DFT results

According to PBEsol0, O2Ti (space group P3_221) (under biaxial strain of +1.5% in the (0001) plane) has a calculated band-gap energy of 5.73 eV. In experiments on unstrained O2Ti (anatase, I41/amd), the band gap is 3.2 eV.
According to PBE+D3(BJ), ordered W0.5Mo0.5Se2 (space group Pmmn) (uniaxially strained by -0.5% along [010]) (remark: without LO-TO splitting) has a highest Γ-point phonon frequency of 339 1/cm.
At the revTPSS level, CsRbAg2F6 (space group I422) shows a density of states within about 0.4 eV of the Fermi energy of 0.255 states/eV per atom.
According to HSE06@PBE, Cd2SnGeO6 (space group R3) (+0.5% biaxial strain in the (0001) plane) has a calculated band-gap energy of 2.03 eV.
According to PBE+D3, rock-salt LiCl (space group Fm-3m) has a static εr of 13.8. Measurements on it find a static permittivity of 11.95 (tabulated).
At the GFN1-xTB (tight binding) level, TiVC2 (space group R-3m) shows a V/N of 9.1 Å³/atom.
According to EAM (force field), TaWAl6 (space group P4/mmm) has a minimum optical phonon frequency ω_min at the Γ point (imaginary modes negative) of 66.66 1/cm.
According to PBEsol, Al2GaInN4 (space group Pm) (under biaxial strain of -1.2% in the (010) plane) has an electron band mass of 0.20 m0.
At the PW91 level, InAlN2 (space group Cm) shows a calculated band-gap energy of 1.22 eV. In experiments on Al0.5In0.5N (alloy, wurtzite, P63mc), the optical gap is 2.56 eV (film, sputtered on sapphire, degenerate n-type 10^20-10^21 cm-3, Burstein-Moss shifted).
According to PBE+D3(BJ), As4Ga8NP3 (space group R3m) (remark: doubtful: it includes the strain energy of another functional's geometry) has a formation energy from the elements of -0.24 eV atom⁻¹.
At the AM05 level, monoclinic HNaO shows a calculated min. direct gap of 2.998 eV.
At the PBEsol+D3(BJ) level, InAlPAs (space group R3m) shows a V/N of 23.4 Å³/atom.
According to HSE06@PBE, ordered Cd0.5Zn0.5Te (space group P-4m2) (uniaxially strained by -1% along [100]) has a calculated band-gap energy of 1.66 eV.
At the PET-OMat-S (machine-learned potential) level, GaIn2N3 (space group I4/mmm) shows an elastic constant C44 of 128.6 GPa, a Voigt-Reuss-Hill Poisson ratio ν_VRH of 0.258, a longitudinal acoustic velocity (polycrystalline average) of 6.154 km s⁻¹, a transverse sound velocity vt of the polycrystalline aggregate of 3.514 km s⁻¹ and an elastic Debye temperature θD of 506.3 K.
At the PBEsol level, half-Heusler BiPtY shows a formation energy from the elements of -1.05 eV atom⁻¹.
At the PBE level, a free-standing 2D crystal of Bi2Ga4Se6Te3 shows an E_vac − EF of 5.36 eV.
According to PBEsol, HfO8Sn3 (space group P2) (remark: without LO-TO splitting) has a highest Γ-point phonon frequency of 733 1/cm.
According to SevenNet-l3i5 (machine-learned potential), MoP (space group P-6m2) (remark: without LO-TO splitting) has a highest Γ-point phonon frequency of 370 1/cm. In the lab, it shows a highest zone-centre phonon of 409 cm⁻¹ (single crystal, Raman at room temperature).
According to PBEsol, ordered Sn0.5Si0.5O2 (space group P2) (+2% biaxial (001) strain at constant perpendicular cell length) has an E_strained − E_unstrained of 1.206 meV atom⁻¹ and a mean in-plane stress σ∥ (positive = tensile) of 1.002 GPa.
At the r2SCAN level, Br6ScV (space group P-31m) (at the lattice parameters of ScVCl6) shows a magnetic moment per atom of 0.25 μB/atom.
At the PBE+U level, As2CoK2O7 (space group P-42_1m) shows a magnetic moment per atom of 0.00 μB/atom.
At the PBEsol level, AgAs2LaZn (space group P3m1) (remark: without LO-TO splitting) shows a highest Γ-point phonon frequency of 194 1/cm.
According to PBEsol, a free-standing 2D crystal of NbS4W (+4% equibiaxial in-plane strain) has a mean nearest-neighbor separation of 2.435 Å, a thickness between the outermost atoms of 3.037 Å, a minimum first-shell distance around Nb of 2.468 Å and a longest Nb bond length in the first coordination shell of 2.504 Å.
According to PBE, Ni3PbS2Sn (space group R-3m) (under biaxial strain of +3% in the (0001) plane) has a cell parameter a of 5.693 Å, a lattice constant c of 13.58 Å, a mass density of 7.400 g/cm^3, a mean nearest-neighbor separation of 2.370 Å, a minimum first-shell distance around Pb of 2.797 Å and a longest Pb bond length in the first coordination shell of 2.797 Å.